At the r2SCAN level, the ordered RbCl₀.₅I₀.₅(110) surface [P4/mmm] (11.7 Å film) shows a surface energy of 0.15 J/m².
According to PBEsol, substitutional S on the As site in CdGePAs [R3m] (1 in 7) has a substitution energy of -1.22 eV.
At the PBE level, the sodium lutetium sulfide(11-20) surface [R-3m] (7.7 Å film) shows an electron affinity of 2.29 eV.
At the PBEsol level, the ordered Sn₀.₂₅Si₀.₂₅Ge₀.₅(110) surface [I-42d] (8.2 Å film, hydrogen-capped) shows an electron affinity of 3.46 eV.
At the PBEsol level, the LiNbS₃(11-20) surface [R3c] (6.3 Å film) shows an electron affinity of 5.01 eV.
According to PBE, TaWMo [Fmm2] has a lattice constant a of 3.207 Å, a lattice constant b of 4.594 Å, a lattice constant c of 13.55 Å, a density of 15.33 g/cm³, a mean distance to the nearest neighbour of 2.739 Å and a shortest distance between two atoms of 2.713 Å.
According to r2SCAN+rVV10, a neutral Ga-on-Al antisite in ScGaAlN3 [P3m1] (24-atom cell, from the pure elements) (remark: doubtful: it includes the strain energy of another functional's geometry) has a formation energy of 2.29 eV.
According to PBEsol, Ni substituting for Al in InAlSb2 [P-4m2] (under -2.25% of biaxial strain in the (001) plane, 1 in 8) has a lattice constant a of 4.372 Å, a lattice constant c of 6.429 Å, a mean distance from the doped site to its 4 nearest neighbours of 2.426 Å and a change in volume per atom of -1.060 %.
In the lab, AgTcO4 (I41/a) shows a = 5.319, c = 11.875 Å (scheelite, X-ray diffraction). At the LDA level, AgTcO4 [I41/a] shows a lattice constant a of 5.141 Å, a lattice constant c of 11.06 Å, a density of 6.128 g/cm³, a mean distance to the nearest neighbour of 1.833 Å and a shortest distance between two atoms of 1.725 Å.
According to HSE06@PBE, Zn₆S₂Se₃Te [P3m1] has a computed widest gap near the Fermi level of 1.205 eV and a computed gap between filled and empty levels of 1.205 eV.
At the r2SCAN level, CsRbPdBr₅Cl [Imm2] shows a mean distance from Br to its nearest neighbour of 2.490 Å.
According to MACE-MPA-0 (machine-learned potential), the FeB-type manganese monoboride(001) surface (6.1 Å film) has a surface energy of 2.98 J/m².
According to PBE+D3(BJ), ordered Mg₀.₅Zn₀.₅Se [P6₃mc] has an electron effective mass of 0.13 electron masses.
At the HSE06@PBE level, ordered In₀.₂₅Ga₀.₇₅P [P3m1] shows a computed band gap of 1.55 eV.
According to PET-OMAD-S (machine-learned potential), InSb7 [Im-3m] has a volume of 25.9 Å³ per atom.
As measured, bulk BiSeI (Pnma) has a band gap of 1.29 eV (powder, diffuse reflectance). According to HSE06@PBE, the bismuth selenoiodide(010) surface [Pnma] (6.3 Å film) has a computed band gap of 2.19 eV.
According to LDA, In substituting for Cd in CdO [Fm-3m] (12.5% In) has a density of states within about 0.4 eV of the Fermi level of 0.064 states/eV per atom.
According to PBEsol, substitutional Zn on the Cd site in CdHg₂Te₃ [Cm] (1 in 5) has a lattice constant a of 7.935 Å, a lattice constant b of 13.76 Å, a lattice constant c of 4.583 Å, a mean distance from the doped site to its 4 nearest neighbours of 2.654 Å and a change in volume per atom of -1.360 %.
At the HSE06 level, a (100)-cut slab of gallium oxide (about 12 Å thick, with Al for the outermost Ga) shows a computed band gap of 4.09 eV.
According to LDA, pyrite-type palladium diselenide has a density of states within about 0.4 eV of the Fermi level of 0.571 states/eV per atom.
Measurements on bulk ZrO2 (P21/c) find a band gap of 5.5 eV. At the PBE0@PBE level, the (001) surface of monoclinic ZrO2 [P21/c] (5.3 Å film) shows a computed band gap of 6.58 eV.
Experimentally, WSSe (alloy, P63/mmc) has an optical gap of 1.77 eV (1 layer, micro-photoluminescence peak). According to PBE+D3(BJ), a sheet of WSSe [P-3m1] (2 layers) has a computed smallest direct gap of 1.752 eV.
According to PBEsol, orthorhombic indium monosulfide has a mean electronic relative permittivity of 10.41 and a long-wavelength refractive index (mean over directions) of 3.227.
According to LDA, a two-dimensional crystal of BiSbTe₃ [C2/m] (1 layer) has an ionization energy of 5.38 eV.
At the PET-MAD-S 1.6 (machine-learned potential) level, the ordered Cd₀.₅Hg₀.₅Te(11-20) surface [P3m1] (6.9 Å film) shows a surface energy of 0.23 J/m².
At the SevenNet-l3i5 (machine-learned potential) level, the La₂OS₂(010) surface [Pnma] (6.1 Å film) shows a surface energy of 0.81 J/m².
According to r2SCAN, substitutional Al on the Sn site (12-fold site) in La₃Co₄Sn₁₃ [Pm-3n] (1 in 26) has a substitution energy of 0.30 eV.
According to PBE+D3, the indium disilicate(110) surface [C2/m] (5.2 Å film) has a computed band gap of 1.80 eV.
According to PBEsol, D019 WIr₃ [P6₃/mmc] (remark: doubtful) has a density of states within about 0.2 eV of the Fermi level of 0.604 states/eV per atom.
At the r2SCAN level, substitutional Sb on the Ge site (site 3 of 3) in ordered Ge₀.₂₅Si₀.₇₅ [P3m1] (1 in 9) shows a lattice constant a of 3.884 Å, a lattice constant c of 19.27 Å, a mean distance from the doped site to its 4 nearest neighbours of 2.581 Å and a change in volume per atom of 1.433 %.
At the r2SCAN level, a (110)-oriented surface of cubic diamond (carbon) (8.8 Å film, hydrogen-capped) shows an ionization energy of 3.13 eV.
According to PBE, the neutral Ge vacancy in Hf₂Ge [I4/mcm] (24-atom cell, Ge-rich) has a formation energy of 3.16 eV.